Formula	Symmetry	Case	Method	Remark	Result	lab value
MgSiN2	P3m1	-	HSE06 hybrid DFT	-	calculated minimum direct band gap 2.865 eV	MgSiN2 (Pna21): smallest direct gap 6.35 eV (film, optical transmittance)
RuWO5	Amm2, orthorhombic	-	MACE-MPA-0 (machine-learned potential)	-	volume per atom 13.6 Å³/atom	-
MoTe2	P21/m	+4.5% biaxial strain in the (001) plane, other dimensions held	PBE+D3(BJ)	-	electronic density of states near the Fermi level (within about 0.4 eV) 0.435 states/eV per atom; avg. in-plane stress (+ = tension) 6.884 GPa	-
Ti2W2IrCu3	I4mm	-	LDA (VWN)	-	electronic density of states near the Fermi level (within about 0.2 eV) 0.757 states/eV per atom	-
vanadium disulfide (VS2)	-	ultrathin sheet	DFT (PBE)	doubtful	electronic density of states near the Fermi level (within about 0.2 eV) 0.673 states/eV per atom; largest atomic spin magnetic moment 0.263 Bohr magnetons	-
Ba2PbZr3O9	P4/mmm, tetragonal	-	DFT (PBEsol)	-	calculated minimum direct band gap 3.366 eV	-
hafnium disilicide (HfSi2)	Fddd, orthorhombic	-	DFT (PBEsol)	-	electronic density of states near the Fermi level (within about 0.2 eV) 0.305 states/eV per atom; arithmetic mean of the Voigt and Reuss shear moduli 111.2 GPa; E_VRH 266.6 GPa; Voigt-Reuss-Hill Poisson ratio ν_VRH 0.199; v_L (polycrystal) 5.981 km s⁻¹; speed of sound (shear waves, polycrystal) 3.666 km s⁻¹	-
copper monoselenide (CuSe)	P63mc, hexagonal	-	MACE-MPA-0 (machine-learned potential)	-	volume per atom 21.2 Å³/atom	CuSe (P63/mmc): volume 19.31 Å³/atom (diffraction)
Hf2MoTiO8	P-42m	-	DFT (PBE)	doubtful: it includes the strain energy of another functional's geometry	E_form -2.83 eV per atom	-
WC-type molybdenum monocarbide	-	at a pressure of 12 GPa	RPBE	without LO-TO splitting	highest phonon wavenumber at q = 0 (without LO–TO splitting) 621 cm^-1	-
H2CdGeO4	Pm, monoclinic	-	DFT (PBEsol)	-	lattice parameter a 4.574 Å; b 3.033 Å; unit-cell parameter c 5.147 Å; mass density 5.844 g cm⁻³; average nearest-neighbor distance 1.400 Å; conventional unit cell angle β 92.56 deg	-
manganese monoxide (MnO)	Pmc21, orthorhombic	-	DFT (PBE)	-	largest atomic spin magnetic moment 4.657 Bohr magnetons	MnO (Fm-3m): ordered moment 4.79 μB (for Mn)
ordered Mg0.5Cd0.5Se0.75Te0.25	Cm, monoclinic	-	PET-MAD-S 1.6 (machine-learned potential)	-	E_form -1.03 eV per atom	-
BaPt5	P6/mmm, hexagonal	+1.5% (0001) biaxial strain, out-of-plane dimension fixed	SevenNet-0 (machine-learned potential)	-	strain energy per atom 7.691 meV per atom; avg. in-plane stress (+ = tension) 3.914 GPa	-
willemite-II Si3N4	I-43d	-4.5% biaxial strain in the (110) plane, other dimensions held	GFN1-xTB (tight binding)	-	strain energy per atom 73.61 meV per atom; avg. in-plane stress (+ = tension) -27.52 GPa	-
WSSe	P3m1	-	DFT-LDA	-	electron effective mass m* 0.51 m0	-